Computed values

Calculations on RuFe₃C₄ in R3 ((11-20) in-plane biaxial strain of -0.75%) with PET-OMAD-S (machine-learned potential) yield a V/N of 8 A^3/atom.
With PBE, we obtain for Sn₃As₄ in P6₃/m a V/N of 34 A^3/atom.
With GFN1-xTB (tight binding), we obtain for AlB3N2P2 in P3m1 a V/N of 12 A^3/atom.
Calculations on cubic perovskite KMnF3 in Pm-3m (spins alternating (001) planes) with PBEsol yield a V/N of 14 A^3/atom. In experiments on KMnF3 (Pm-3m), the volume is 14.65 Å³/atom (293 K, diffraction).
With MACE-MPA-0 (machine-learned potential), we obtain for Tl₂Ga₂SbBi₃ in Pm a V/N of 30 A^3/atom.
Calculations on GaBCO in P3m1 (at 10 GPa) with PBEsol yield a V/N of 9 A^3/atom.
Calculations on W₃Mo₃Co₇ in R3m (uniaxial strain ε = +1% along [0001]) with EAM (force field) yield a V/N of 14 A^3/atom.
Calculations on RuNiSi₂ in Pmn2₁ with PBE yield a V/N of 13 A^3/atom.